First-principles data

PBEsol predicts that monoclinic HgPb2SeS2 (C2/c, monoclinic) has a volume of 25.3 Å3/atom. LDA+U gives Mg2HgZn2Se5 (I-4m2) (at 1 GPa) a volume of 23.8 Å3/atom. optB88-vdW predicts that cubic CaLaIr2 intermetallic (Fm-3m, cubic) has a volume of 21.5 Å3/atom. r²SCAN gives tetragonal Ta5Cu intermetallic (P4/mmm, tetragonal) a volume of 17.0 Å3/atom. r2SCAN+rVV10+SOC predicts that Pb2ZnSSe2 (P3m1) has a volume of 30.3 Å3/atom. LDA gives tetragonal PdCu2Ag intermetallic (P4/mmm, tetragonal) a volume of 13.0 Å3/atom. HSE06 predicts that tetragonal SrZrPd2 intermetallic (P4/mmm, tetragonal) (-1% biaxial strain in the (001) plane) has a volume of 21.9 Å3/atom. PBEsol gives ZnTe (I4/m) a volume of 33.3 Å3/atom. In the lab, ZnTe (F-43m) shows a volume of 28.22 Å³/atom (diffraction). r²SCAN gives NbO (Pm-3m) (+1% uniaxial strain along [111]) a volume of 12.6 Å3/atom. Experimentally, unstrained NbO (Pm-3m) has a volume of 12.44 Å³/atom (diffraction). PBEsol+D3 predicts that orthorhombic AlInPSb (Pmm2, orthorhombic) (at 3 GPa) has a volume of 25.3 Å3/atom. r²SCAN predicts that orthorhombic cobalt zinc germanide (Co2ZnGe) (Cmmm, orthorhombic) has a volume of 11.5 Å3/atom. r2SCAN+D3(BJ) gives trigonal SnHf2SSe5 (P3m1, trigonal) a volume of 25.1 Å3/atom. HSE06 predicts that tetragonal yttrium cobalt phosphide (YCo2P2) (I4/mmm, tetragonal) has a volume of 13.6 Å3/atom. TM gives cubic nickel copper telluride (NiCuTe) (F-43m, cubic) (at 20 GPa) a volume of 14.2 Å3/atom. optB88-vdW predicts that hexagonal scandium palladium aluminum silicide (Sc3Pd2Al3Si) (P-62m, hexagonal) has a volume of 17.9 Å3/atom. rSCAN predicts that cubic CrCo3 intermetallic (Pm-3m, cubic) has a volume of 10.1 Å3/atom.